Computed values

PbSH2 (space group Cm) by HSE → calculated smallest direct gap 3.009 eV
Cd5Se3Te2 (space group Imm2), +1.6% biaxial strain in the (010) plane, other dimensions held by HSE → calculated smallest direct gap 1.252 eV, energy relative to the unstrained cell 5.014 meV/atom, mean in-plane stress, positive in tension 1.547 GPa [experiment: CdSe0.6Te0.4 (hexagonal, P63mc): band gap 1.55 eV (film, optical absorption)]
barium hafnium oxide Ba2HfO4 (space group Pbam) by HSE12 → calculated smallest direct gap 4.947 eV, hole mass (harmonic mean over directions) 1.322 m_e, shear modulus (Hill average) 46.18 GPa, Young's modulus (Hill average) 121.3 GPa, Poisson's ratio (Hill average) 0.313, longitudinal speed of sound in a polycrystal 4.811 km/s
calcium aluminum oxide CaAl2O4 (space group P21/m), (001) biaxial strain, ε = -0.8% by HSE → calculated smallest direct gap 6.920 eV, energy relative to the unstrained cell 1.726 meV/atom, mean in-plane stress, positive in tension -3.392 GPa
ordered AlP0.5As0.5 (space group P3m1), (0001) biaxial strain, ε = -2.4% by GGA-PBEsol → calculated smallest direct gap 2.202 eV
trirutile-type MgTa2O6, (001)-plane biaxial strain: +3%, cell clamped out of plane by revTPSS → calculated smallest direct gap 2.819 eV [experiment: unstrained MgTa2O6 (P42/mnm): band gap 4.28 eV (absorption edge in optical transmission)]
ordered MgSe0.5Te0.5 (space group R-3m), (0001) biaxial strain, ε = -2.4% by GGA-PBEsol → calculated smallest direct gap 1.259 eV
HfZrS4 (space group C2/m), -4.5% uniaxial strain along [010] by HSE06+D3(BJ) → calculated smallest direct gap 1.319 eV
GaB3As2PSb (space group Cm) by r²SCAN → calculated smallest direct gap 0.226 eV
indium gallium aluminum arsenide In2Ga2Al3As7 (space group R3m) by GGA-PBEsol → calculated smallest direct gap 0.261 eV
Hf2PtS4Se2 (space group P3m1) by DD-r2SCANH → calculated smallest direct gap 2.043 eV
lithium barium titanium oxide Li2BaTiO4 (space group I-42m), +1.5% uniaxial deformation along [001] by GGA-PBEsol → calculated smallest direct gap 4.613 eV
ordered AlAs0.5Sb0.5 (space group C222) by GGA-PBEsol → calculated smallest direct gap 1.056 eV
magnesium molybdenum phosphide Mg3MoP4 (space group Pmn21), uniaxial ε_[100] = +1%, ε_⊥ = 0 by B1WC → calculated smallest direct gap 1.656 eV
HfSn4S6Se4 (space group P3m1) by rev-vdW-DF2 → calculated smallest direct gap 0.833 eV
Ga3AlP2Sb2 (space group R3m), +1.2% uniaxial deformation along [11-20] by HSE → calculated smallest direct gap 0.174 eV
zinc-blende ZnS by evGW0@r2SCAN → calculated smallest direct gap 3.757 eV [experiment: band gap 3.84 eV (β, zincblende)]
ordered In0.875Al0.125P (space group F-43m), at the lattice parameters of In7AlAs8 by HSE → calculated smallest direct gap 1.052 eV
In2AlP2Sb (space group Cm), at the lattice parameters of In2AlP2As by HSE → calculated smallest direct gap 1.178 eV
Sn2Ge3SeTe4 (space group Imm2) by GW (G₀W₀@r2SCAN) (remark: doubtful: the gap is so narrow that the bands may be crossed or inverted) → calculated smallest direct gap 0.355 eV
CsSbO2 (space group C2/c), on the lattice of RbSbO2 by HSE → calculated smallest direct gap 3.401 eV
MgCd3SeTe3 (space group P3m1), +0.75% uniaxial deformation along [11-20] by HSE → calculated smallest direct gap 1.389 eV, energy relative to the unstrained cell 0.232 meV/atom, uniaxial stress, positive in tension 0.297 GPa
SrSbNO2 (space group Ima2) by r²SCAN → calculated smallest direct gap 0.968 eV
ZnCd4SSe4 (space group Imm2), +4.5% shear strain between [100] and [010] by HSE → calculated smallest direct gap 1.577 eV, energy relative to the unstrained cell 1.940 meV/atom, shear stress 0.512 GPa
Si6CSn2Ge3 (space group C2), (001) biaxial strain, ε = +0.8% by HISS → calculated smallest direct gap 0.753 eV, energy relative to the unstrained cell 1.635 meV/atom, mean in-plane stress, positive in tension 1.599 GPa
ordered InSe0.75S0.25 (space group R3m), at a pressure of 2 GPa by rVV10 → calculated smallest direct gap 0.214 eV
NbOClBr2 (space group C2), -1.6% uniaxial deformation along [100] by r2SCAN+D3(BJ) → calculated smallest direct gap 2.353 eV
ZnSiN2 (space group I-42d), +1% biaxial strain in the (110) plane by HISS → calculated smallest direct gap 5.510 eV, energy relative to the unstrained cell 3.034 meV/atom, mean in-plane stress, positive in tension 4.771 GPa
Ge2TeSe4S2 (space group C2) by LAK → calculated smallest direct gap 0.868 eV
copper cadmium aluminum sulfide CuCd2AlS4 (space group I-4) by rev-vdW-DF2 → calculated smallest direct gap 0.763 eV
scandium tantalum oxide ScTaO4 (space group I-4m2) by WC → calculated smallest direct gap 3.018 eV
AlB2N3 (space group I-4m2), at a pressure of 1.5 GPa by r²SCAN → calculated smallest direct gap 4.176 eV